DFT results

At the DFT-r2SCAN level, ordered Hf0.5Zr0.5B2 [Pmmm, No. 47] shows a volume of 10.1 Å3/atom.
According to DFT-r2SCAN, Tl2O3 [P21/m] has a volume of 13.8 Å3/atom. When Tl2O3 (Ia-3) is measured, the volume is 14.65 Å³/atom (diffraction).
According to r²SCAN+rVV10, TlBa3I7 (thallium barium iodide) [Cmcm, No. 63] has a volume of 49.7 Å3/atom.
According to DFT-r2SCAN, Ca3GaN3 [P21/c] has a volume of 14.8 Å3/atom.
At the DFT-r2SCAN level, Zr4BN3 [R-3m, No. 166] shows a volume of 12.7 Å3/atom.
At the DFT-r2SCAN level, Zr3Ti2Ga3 intermetallic [P6_3/mcm, No. 193] shows a volume of 18.7 Å3/atom. In experiments on Zr3Ti2Ga3 (P63/mcm), the volume is 18.94 Å³/atom (diffraction).
At the r²SCAN+rVV10 level, In16CAs15 [I-43m, No. 217] shows a volume of 27.2 Å3/atom.
According to BEEF-vdW, Mg2Ag3Ga intermetallic [P2/m, No. 10] has a volume of 18.8 Å3/atom.
According to DFT-r2SCAN, Ba2Rh2Pb [Immm] has a volume of 27.6 Å3/atom.
According to DFT-HSE06, Ti7Ni16GeO32 [P-43m, No. 215] has a volume of 10.3 Å3/atom.
According to DFT-r2SCAN, TiMg7Li8Rb8O16 [P1, No. 1] has a volume of 14.5 Å3/atom.
According to DFT-PBEsol, Y6In2O (yttrium indium oxide) [Fm-3m, No. 225] has a volume of 24.3 Å3/atom.
At the DFT-r2SCAN level, NiRhBe2 intermetallic [Fm-3m, No. 225] shows a volume of 9.7 Å3/atom.
According to r²SCAN+rVV10, In2SnTe4 (indium tin telluride) [I-4, No. 82] has a volume of 35.3 Å3/atom.
At the DFT-r2SCAN level, Mg3TaIr4 intermetallic [P4/mmm, No. 123] shows a volume of 15.0 Å3/atom.
According to DFT-r2SCAN, Tl2Ti4O9 (thallium titanium oxide) [C2/m, No. 12] has a volume of 14.0 Å3/atom. In experiments on it, the volume is 13.78 Å³/atom (diffraction).
According to DFT-HSE06, Ba3Si4P6 [P21/m] has a volume of 24.2 Å3/atom. Experiment gives Ba3Si4P6 (P21/m) a volume of 23.99 Å³/atom (diffraction).
At the r²SCAN+rVV10 level, ThAl4Si2 [Cmmm] shows a volume of 17.7 Å3/atom.
At the r²SCAN+rVV10 level, OsAg24P7Te32 [P1, No. 1] shows a volume of 28.9 Å3/atom.
At the DFT-r2SCAN level, La3MgAlS7 (lanthanum magnesium aluminum sulfide) [P6_3, No. 173] shows a volume of 23.2 Å3/atom.
According to r²SCAN+rVV10, AuInSe2 [C2/m] has a volume of 26.7 Å3/atom.
At the DFT-HSE06 level, PbTe5O11 [C2/c] shows a volume of 16.8 Å3/atom.
According to DFT-r2SCAN, Mn5Rh2 intermetallic [C2/m, No. 12] has a volume of 14.0 Å3/atom.
According to DFT-r2SCAN, LiTa3O8 (lithium tantalum oxide) [P2_1/c, No. 14] has a volume of 11.4 Å3/atom. Experimentally, LiTa3O8 (C2/c) has a volume of 11.41 Å³/atom (diffraction).